First-principles data

At the DFT-PBEsol level, RbVBr₃ (rubidium vanadium bromide) (space group P6₃/mmc) (remark: not the ground state) shows a largest single-site spin moment (m_max) of 2.608 Bohr magnetons. Experimentally, it has an ordered moment of 1.5 μB (hexagonal, for V, extrapolated to 0 K).
According to DFT-HSE06, Mn₂La₂O₃S₂ (space group I4/mmm) (same cell size and shape as La₂Fe₂O₃S₂) has a largest single-site spin moment (m_max) of 4.222 Bohr magnetons.
According to r2SCAN+rVV10, Na2MnSnS4 (space group I-4) (+2% biaxial strain in the (001) plane) (remark: doubtful: it relaxed to a cell whose proportions differ from the given one's by over 8%) has a largest single-site spin moment (m_max) of 4.324 Bohr magnetons, a strain energy of 1.559 meV atom⁻¹ and a mean biaxial stress (tension positive) of 0.562 GPa.
According to DFT-HSE06, NaFe₂BiO₆ (sodium iron bismuth oxide) (space group R3) has a largest single-site spin moment (m_max) of 3.999 Bohr magnetons.
At the DFT-r2SCAN level, Sr₂MnSnO₆ (strontium manganese tin oxide) (space group I4/m) (-2.4% biaxial strain parallel to (001)) shows a largest single-site spin moment (m_max) of 2.590 Bohr magnetons, a strain energy of 14.58 meV atom⁻¹ and a mean biaxial stress (tension positive) of -8.307 GPa.
According to DFT-HSE06, Fe₂Sr₂OS₂Cl₂ (space group I4/mmm) (+2% uniaxial deformation along [001]) has a largest single-site spin moment (m_max) of 3.569 Bohr magnetons, a strain energy of 1.928 meV atom⁻¹ and a σ (uniaxial, tension positive) of 1.558 GPa.
According to PBEsol+SOC, BaSr₂NiO₄ (barium strontium nickel oxide) (space group C2/c) (under 7.5 GPa pressure) has a largest single-site spin moment (m_max) of 1.237 Bohr magnetons and a maximum absolute site-resolved orbital moment m_orb of 0.096 Bohr magnetons.
At the DFT-HSE06 level, PbMoF6 (space group R-3m) (on the lattice of BaMoF6) shows a largest single-site spin moment (m_max) of 1.308 Bohr magnetons.
According to MS1, TaV₂MoO₆ (tantalum vanadium molybdenum oxide) (space group R3) (remark: doubtful) has a largest single-site spin moment (m_max) of 2.382 Bohr magnetons.
At the HISS level, MnZnSn₂O₆ (manganese zinc tin oxide) (space group R3) shows a largest single-site spin moment (m_max) of 4.421 Bohr magnetons.
At the LDA+U level, GdScO₂ (gadolinium scandium oxide) (space group R-3m) (same cell size and shape as LuScO₂) shows a largest single-site spin moment (m_max) of 6.856 Bohr magnetons.
According to DFT-HSE06, PbRuTeO6 (space group P312) (at 2.5 GPa) has a largest single-site spin moment (m_max) of 1.307 Bohr magnetons.
At the DFT-HSE06 level, Y₂CrN₃ (yttrium chromium nitride) (space group C2/m) shows a largest single-site spin moment (m_max) of 2.940 Bohr magnetons.
According to PBEsol+U, NiSnF₆ (nickel tin fluoride) (space group R-3) has a largest single-site spin moment (m_max) of 1.798 Bohr magnetons.
At the DFT (LDA) level, MnCaS₂O₈ (space group C2/m) shows a largest single-site spin moment (m_max) of 4.821 Bohr magnetons.
At the DFT-HSE06 level, Sr₂MnO₃ (strontium manganese oxide) (space group Immm) (+0.5% uniaxial deformation along [010]) (remark: doubtful: the k-mesh, or the interpolation on it, may be too coarse) shows a largest single-site spin moment (m_max) of 3.467 Bohr magnetons.
At the HLE16 level, Mn3ZnS2Te2 (space group Pm) (+3.6% shear strain between [001] and [010]) shows a largest single-site spin moment (m_max) of 4.574 Bohr magnetons.
At the PBEsol+U level, SrCu₃O₄ (strontium copper oxide) (space group Cmmm) (-0.5% uniaxial deformation along [010]) (remark: doubtful) shows a largest single-site spin moment (m_max) of 0.585 Bohr magnetons.
At the DFT-HSE06 level, V₂ZrS₄Se₂ (space group P-3m1) ((0001) in-plane biaxial strain of -2.25%, no out-of-plane cell relaxation) shows a largest single-site spin moment (m_max) of 1.269 Bohr magnetons.
According to HSE03, BaIrSiO6 (space group P312) (+2% uniaxial strain along [11-20]) has a largest single-site spin moment (m_max) of 1.347 Bohr magnetons, a strain energy of 2.928 meV atom⁻¹ and a σ (uniaxial, tension positive) of 3.466 GPa.
According to DFT-HSE06, dysprosium aluminate (space group R-3c) has a largest single-site spin moment (m_max) of 4.932 Bohr magnetons. Experimentally, DyAlO3 (Pnma) has an ordered moment of 8.2 μB (for Dy, 1.5 K).
According to DFT-r2SCAN, VRb₂Cl₃F (space group Immm) (remark: not the ground state) has a largest single-site spin moment (m_max) of 2.410 Bohr magnetons.
According to PBEsol+U, NaTbO2 (space group I41/amd) (+1% biaxial strain in the (001) plane, other dimensions held) has a largest single-site spin moment (m_max) of 5.889 Bohr magnetons.
At the DFT-HSE06 level, wolframite-type nickel molybdate (-2.4% uniaxial deformation along [100]) (remark: not the ground state) shows a largest single-site spin moment (m_max) of 1.741 Bohr magnetons, a strain energy of 3.253 meV atom⁻¹ and a σ (uniaxial, tension positive) of -4.067 GPa. As measured, unstrained NiMoO4 (C2/m) has an ordered moment of 1.45 μB (for Ni, 1.5 K, neutron powder diffraction).
At the DFT-HSE06 level, CoInO₄ (cobalt indium oxide) (space group P2₁/c) (same cell size and shape as IrInO₄) shows a largest single-site spin moment (m_max) of 0.750 Bohr magnetons.
According to DFT-HSE06, Eu4Sb2O (space group I4/mmm) has a largest single-site spin moment (m_max) of 6.896 Bohr magnetons.
At the DFT-r2SCAN level, CrWF₆ (chromium tungsten fluoride) (space group R-3) shows a largest single-site spin moment (m_max) of 2.646 Bohr magnetons.
According to PBE0, NiGa2S4 (space group C2/m) (-1.5% uniaxial strain along [010]) has a largest single-site spin moment (m_max) of 1.556 Bohr magnetons.
According to PBEsol+SOC, gadolinium pyrosilicate (space group C2/m) (under 10 GPa pressure) has a largest single-site spin moment (m_max) of 6.737 Bohr magnetons and a maximum absolute site-resolved orbital moment m_orb of 0.015 Bohr magnetons.
At the DFT (LDA) level, MoVSe₃Te (space group P3m1) shows a largest single-site spin moment (m_max) of 0.649 Bohr magnetons.
At the DFT-PBEsol level, hexagonal gadolinium oxysulfide shows a largest single-site spin moment (m_max) of 6.853 Bohr magnetons. As measured, it has an ordered moment of 6.78 μB (powder, for Gd, 1.8 K, magnetisation plateau above 12 T).
According to DFT-r2SCAN, KGdTe₂ (potassium gadolinium telluride) (space group R-3m) (+0.8% uniaxial deformation along [0001]) has a largest single-site spin moment (m_max) of 7.059 Bohr magnetons, a strain energy of 0.267 meV atom⁻¹ and a σ (uniaxial, tension positive) of 0.295 GPa.